Within r2SCAN+rVV10, Ge2SiSe6 (space group I-42d, no. 122) is found to have a magnetic moment of 0.00 μB per atom.
Sr3CaAg4 (space group Pm, no. 6) was studied in r2SCAN, where its magnetic moment equals 0.00 μB per atom.
PrHf2F11 (space group Ibam, no. 72) was studied in r2SCAN (remark: 4f moments left out), where its magnetic moment equals 0.00 μB per atom.
Within HSE06, Cd2Ti3O8 (space group C2/m, no. 12) is found to have a magnetic moment of 0.00 μB per atom.
Within r2SCAN+U, YFeW2O8 (space group P-1, no. 2) is found to have a magnetic moment of 0.00 μB per atom.
MnFe4Si3 (space group Cmcm, no. 63) was studied in r2SCAN, where its magnetic moment equals 0.00 μB per atom. Experiment gives MnFe4Si3 (alloy, P63/mcm) a saturation moment per atom of 0.9523 μB (20 K, vibrating-sample magnetometry).
Within r2SCAN+U+rVV10, Ca4Fe9O17 (space group P1, no. 1) is found to have a magnetic moment of 0.47 μB per atom.
Within r2SCAN, half-Heusler YPdBi is found to have a magnetic moment of 0.00 μB per atom.
Within r2SCAN+rVV10, HfMoO4 (space group P21/c, no. 14) is found to have a magnetic moment of 0.00 μB per atom.
Within HSE06+D3, Sn3S4 (space group C2/m, no. 12) is found to have a magnetic moment of 0.00 μB per atom.
Within r2SCAN+U+rVV10, FeMoO4Cl (space group P4/nmm, no. 129) is found to have a magnetic moment of 0.00 μB per atom.
Ca3Ga3N5 (space group P-1) was studied in r2SCAN+rVV10, where its magnetic moment equals 0.00 μB per atom.